Calculated properties

At the r²SCAN+rVV10 with PBEsol's Born charges and ε∞ level, an anatase cell of 16 TiO$_2$ units in which dysprosium replaces 2 of the titanium atoms and 1 oxygen atom is missing (lowest arrangement found, stress-free, space group P1, the ideal anatase cell's axes a ≤ b, single domain at 0 K and fixed strain) (remark: this method missed its lab check; the anatase cell is probably only metastable; functionals disagree on whether it's polar; the cell is polar, so this may be a frozen ferroelectric's response) shows a mean zero-frequency dielectric permittivity ε(0) of 41.3, a total (electronic + ionic) dielectric constant along a of 53.9, a static permittivity ε$_b$ of 44.1 and a static ε$_r$ along c of 26.0.
According to DD-PBE0, vacant O site in amorphous In–Zn oxide (In:Zn = 5:1) (174-atom sample no. 2) (remark: a learned potential made the glass; not checked against measurements) has a long-range diffusion barrier relative to the most stable site, q = +2 of 0.93 eV.
At the r²SCAN+rVV10 level, a single iridium atom on the TiN(111) surface capped by a full NH monolayer at the lattice sites of the next nitrogen layer (unreacted with the surface) (remark: this method missed its lab check; rests on an intact structure that is metastable against reacting with the surface; an idealized termination) shows a single-atom adsorption strength relative to the gas-phase atom (higher = more strongly bound) of 3.00 eV.
Experimentally, SrTiO3 (Pm-3m) has a = 3.905 Å (cubic perovskite, single crystal, XRD). At the RPBE level, strontium titanate (Pm$\bar{3}$m) (cubic perovskite structure) (remark: in r2SCAN the structure is unstable, or nearly so, even before it's strained) shows a lattice parameter along the a axis of 3.972 angstrom.
At the rev-vdW-DF2 level, subsurface interstitial H under the Al-terminated γ-TiAl(110) surface (indices of the four-atom cell, 1.5 H atoms/nm², most stable site 2.15 to 4.3 Å deep) shows a H height above the topmost atoms of the clean surface of -4.12 angstrom, a distance from the hydrogen atom to its nearest titanium neighbor of 1.77 angstrom, a distance from the hydrogen atom to its nearest aluminum neighbor of 1.82 angstrom and a Bader net atomic charge Q(H) of -0.97 e.
According to PBEsol on r²SCAN geometries, Te substituting for Ag at the unstable stacking fault for 1/6[11$\bar{2}$] slip on (111) in silver (Fm$\bar{3}$m) (remark: not checked against measurements) has a segregation energy at the site closest to the fault plane (negative = bound) of -0.134 eV.
According to r²SCAN+rVV10, Au2 cluster on Rh(111) (lowest form found, unreacted with the surface) (remark: this method missed its lab check; the slab's magnetism may be an artefact) has an energy per atom to break the cluster up completely into isolated adatoms on the surface of 0.09 eV, a dissociation energy for loss of one atom as an isolated adatom of 0.18 eV, an energy per atom relative to the bulk metal of 0.26 eV and an E$_b$ = (E$_{slab}$ + n E$_{atom}$ − E$_{cluster}$/slab)/n of 3.56 eV.
At the HSE06 hybrid DFT level, the complex formed by substitutional F on the O site and substitutional N on the O site in rutile tin dioxide (P4$_2$/mnm) (in its lowest form at each charge) (remark: the supercell may bias an open shell's anisotropy; not checked against measurements) shows a min eig(P$_{ij}$), elastic dipole tensor, q = +1, E$_F$ − E$_{VBM}$ = 0 (positive for expansion) of -2.4 eV, an elastic dipole P$_{mid}$ (intermediate eigenvalue, positive for outward expansion of the crystal), charge +1, E$_F$ = VBM of 6.8 eV and a highest elastic dipole principal value for the defect with charge +1, Fermi level at the top of the valence band (expansion positive) of 11.0 eV.
At the transition-state theory on optB88-vdW//r²SCAN+rVV10 level, the reaction Ru(tmm)(CO)3 → Ru(tmm)(CO)2* + CO (Ru(tmm)(CO)3 = tricarbonyl(trimethylenemethane)ruthenium) at a full inhibitor layer of trimethoxy(propyl)silane (bound by Si(nPr)(OMe)3 + H* → SiC5H13O2* + CH4O; 1.6 per nm²) on amorphous Ta2O5 with 4.7 OH per nm² (1.27 nm² cell, gas at 10 Pa) (remark: not checked against measurements; an unconfirmed saddle; one patch of a glass that a learned potential made; the slab has a lower form; with estimated vibrations) shows an activation energy of the reaction from the adsorbed state, from the local Arrhenius slope at 250 °C of 1.59 eV, a common logarithm of the forward reaction rate coefficient (per second, from the adsorbed state) at 250 °C of -2.5, a lg(k$_{rev}$/s⁻¹), T = 250 °C of 8.2 and a lg of the reactive collision probability at the surface at 250 °C of -12.6.
At the a mean-field microkinetic model on optB88-vdW//rev-vdW-DF2 (worse than guessing on published processes) level, Ti(N(CH$_3$)$_2$)4/AlI$_3$/H$_2$ thermal ALD of Al$_3$Ti on Al-terminated Al$_3$Ti(110) (doses: 10 Pa for 2 s then 100 Pa for 10 s then 100 Pa for 10 s, with 5 s purges) (remark: this model missed its lab check; the model has no sink for the precursor's carbon, so any that stays limits growth; saturation is unsure, as dense layers rebuild the surface; no growth of Al3Ti, with solid TiC favoured; that may be false, as this functional puts deposition too far uphill; not yet steady) shows a net areal density of Al atoms added per cycle at 200 °C of -0.018 atoms/nm² and a net areal density of Ti atoms added per cycle at 200 °C of -0.0063 atoms/nm².
According to ωB97M-V/SMD//B3LYP-D4, OH⁻-mediated Al–N bond breaking in aqueous [Al(OH)$_3$–NH$_2$]⁻ (cluster model for AlN under alkaline conditions) (3 further explicit waters, etchant at 1 mol/L, hydrolysis) (remark: this method missed its lab check; continuum solvation is poor at so high a charge; includes the metal's uptake of water; the metal may hold too few waters) has a Gibbs free energy of association of the separated reactants into the reactant complex at 25 °C of -10.4 kJ/mol, an activation free energy ΔG‡ for breaking the Al-N bond at 25 °C (referenced to infinitely separated reactants) of -4.0 kJ/mol and a product-complex free energy at 25 °C, referenced to the free reactants of -28.0 kJ/mol.
According to DFT (PBEsol), tetragonal (P42/nmc) ZrO2 with Y on 6.25% of the cation sites, Ga on 6.25% of the cation sites and compensating vacancies on 3.12% of the O sites (stress-free, one quasi-random Zr28Y2Ga2O62 cell) (remark: the same calculation in r2SCAN+rVV10 missed its lab check) has a ⟨ε^S⟩, static relative permittivity of 32.9, a lowest principal static dielectric constant at constant strain of 28.9, an intermediate principal value of the clamped static dielectric tensor of 31.0 and an ε$_{max}$^S (static, largest principal value) of 38.7.
According to rev-vdW-DF2, the surface reaction SiF$_3$I* → SiF$_3$* + I* on the Si-terminated PtSi(011) surface (axes b < a < c) (remark: not checked against measurements) has a ΔE$_{rxn}$ (species adsorbed separately) of -1.50 eV.
According to scalar-relativistic r²SCAN, a pair of neutral Te and Ir atoms in vacuum (lowest electronic state found, spin-unrestricted) has a ⟨S²⟩ at 0.9 Å of 0.75, a ⟨S²⟩ at 1 Å of 0.75, a ⟨S²⟩ at 1.1 Å of 0.76, a ⟨S²⟩ at 1.2 Å of 0.76, a ⟨S²⟩ at 1.3 Å of 3.76 and a ⟨S²⟩ at 1.4 Å of 0.76.
According to HSE06 (partly with r²SCAN force constants) + T-matrix and Boltzmann transport, a substitutional N dopant in c-silicon (charge -1, N relaxed off the site, no free-carrier scattering) (remark: the same calculation in r2SCAN missed its lab check on dopants that give free carriers; from a small supercell, whose images affect the defect strongly) has a threshold defect concentration (10% decrease in lattice thermal conductivity κ$_{lat}$, 300 K) of 3.5e+18 cm⁻³ and a threshold defect concentration (50% decrease in lattice thermal conductivity κ$_{lat}$, 300 K) of 6.2e+19 cm⁻³.
At the scalar-relativistic r²SCAN level, a pair of neutral As and Ru atoms in vacuum (lowest electronic state found, head-on collision, by centre-of-mass energy) (remark: not checked against measurements) shows a distance of closest approach at 1 eV of 1.739 angstrom, a distance of closest approach at 3 eV of 1.672 angstrom, a distance of closest approach at 10 eV of 1.533 angstrom, a distance of closest approach at 30 eV of 1.345 angstrom, a distance of closest approach at 100 eV of 1.104 angstrom and a distance of closest approach at 300 eV of 0.866 angstrom.
At the ωB97M-V/SMD//B3LYP-D4 level, transition state 2 of the aqueous-phase Zr(OH)$_2$F-OZr(OH)$_3$ + HCl reaction (Zr–O scission, cluster model of ZrO$_2$) (3 further explicit waters, etchant at 1 mol/L, its parts already together, a path on which the metal first binds the new group; at this point: Zr-O breaks) shows a Wiberg bond order (WBO) of the zirconium–oxygen bond to the leaving group of 0.04, an IAO atomic charge at the Zr centre of 1.74 e and an IAO charge on the leaving O of -0.81 e.
According to B2GP-PLYP-D3(BJ)//ωB97X-D3(BJ), the gas-phase ion-pair formation e⁻ + Mg(NH2)(OtBu) → Mg(OtBu)⁺ (rearranged) + NH2⁻ + e⁻ (remark: not checked against measurements) has a minimum energy thermochemically required for the reaction at 0 K of 9.97 eV.
At the r²SCAN+rVV10 level, the reaction O-H* + SiMeCl3 → O-SiMeCl2* + HCl (first ligand exchange) on α-cristobalite SiO$_2$(101) surface with 4.9 single silanol groups/nm² (1.63 nm² cell) (remark: not checked against measurements) shows an adsorption energy prior to reaction (negative values indicate binding) of -0.50 eV, a reaction energy with reactants and products at infinite separation of -0.44 eV, an energy of the separated products relative to the separated reactants for the best site identified of -0.53 eV, a pre-desorption reaction energy E$_{rxn}$ (vs. separated reactants) of -0.92 eV and an energy required to desorb the gaseous product of 0.48 eV.
According to rev-vdW-DF2//r²SCAN+rVV10, 3-hexyne adsorbed on Ru (0001), bare (1.01 nm² cell) (remark: this method missed its lab check on desorption) has a non-dissociative adsorption energy (negative if bound) of -3.21 eV.
According to rev-vdW-DF2, monolayer HfSe2 on a polar monolayer of CuInP2Se6 (√3×√3 on 1×1 cells, rotated by 30°, the polar layer strained to fit, the polar layer's dipole away from HfSe2, which lies on its side without the Cu) (remark: not checked against measurements) has an interlayer adhesion energy of 18.94 meV/Å², a vertical separation between the closest atomic planes of neighboring layers of 3.090 angstrom and a ΔV (vacuum above minus vacuum below) of -0.360 V.
According to rev-vdW-DF2, atomic chlorine adsorbed as a layer on Al-terminated Al$_3$Ta(110) (1.4 nm² cell) (remark: the surface itself rearranges; may be far too high, as forms that rebuild the surface were set aside) has a surface work function at 12.9 adsorbates/nm² of 5.44 eV and an average Bader charge per adsorbate at a coverage of 12.9 nm⁻² of -0.82 e.
At the DD-RSH-CAM level, In on Si's site in alpha-Si3N4 (P31c) (on the 6c site with 4 N neighbours at a mean 1.74 Å) (remark: a charge may not be stable; this method missed its lab check) shows a transition level ε(0/-1) measured from the VBM of 1.32 eV and a transition level ε(0/-1) measured down from the CBM of 5.93 eV.
According to RPBE, a Ge dangling bond back-bonded to three Ge atoms near the GeO$_2$/Ge(001) interface (0.9 Å into the Ge from interface 1, total charge 0, reaction: Ge• + HF → Ge-F + H) (remark: one path at one site in one model; a route with other bond changes is lower; may include a change elsewhere in the stack; not checked against measurements) has a forward energy barrier of 2.01 eV.